DFT results

| Crystal | Space group | System | Method | Result | lab value |
|---|---|---|---|---|---|
| orthorhombic ScNbMo2Fe2 intermetallic | Imm2, No. 44 | - | SevenNet-l3i5 (machine-learned potential) | V/N 15.6 A^3/atom | - |
| tetragonal ordered SnS0.8Se0.2 | I4/mmm, No. 139 | - | rSCAN | V/N 25.0 A^3/atom | - |
| tetragonal Mg3SSe2 | I-4m2, No. 119 | - | DFT-PBEsol | theoretical minimum vertical band gap 2.664 eV | - |
| hexagonal CoSb6Se2 | P-62m, No. 189 | - | DFT (LDA) | electronic DOS g(E_F) 0.689 states/eV per atom | - |
| trigonal In3AlGa2P3As3 | P31m, No. 157 | P31m order with 67% unlike pairs | DFT (r2SCAN) | theoretical energy gap 0.66 eV | - |
| triclinic AlCu intermetallic | P-1, No. 2 | - | DFT (r2SCAN) | V/N 13.7 A^3/atom | AlCu (C2/m): volume = 14.03 Å³/atom (diffraction) |
| rhombohedral MoCu intermetallic | R-3m, No. 166 | - | SevenNet-0 (machine-learned potential) | ΔE_f 0.23 eV per atom | - |
| Bi2Se2Te | - | sheet, -2% biaxial strain in its plane | HSE06@PBE | ionization energy 6.16 eV | - |